{"formula": "fcc copper", "experimental value": "bulk modulus = 137 GPa", "xc": "PBE", "K_0 [GPa]": 141}
{"formula": "zinc-blende cobalt mononitride", "xc": "PBE", "density of states N(E) averaged over approximately E_F ± 0.2 eV [states/eV per atom]": 0.738, "mean carrier speed at the Fermi energy [10⁵ m/s]": 4.927}